First-principles data

OsTeSe (Pmn2_1) was studied in GW (G₀W₀@PBE), where its computed minimum direct energy gap equals 0.953 eV.
Al3In4P3As4 (R3m) was studied in GGA-PBE, where its computed minimum direct energy gap equals 0.259 eV.
A sheet of Sn2NBr (+1.6% uniaxial strain in its plane, at right angles to a shortest lattice vector) was studied in r²SCAN, where its computed minimum direct energy gap equals 0.954 eV.
ScLaO3 (P6_3/mmc) was studied in GW (G₀W₀@PBE), where its computed minimum direct energy gap equals 5.265 eV. When ScLaO3 (Pnma) is measured, the band gap is 6.0 eV (onset of optical conductivity).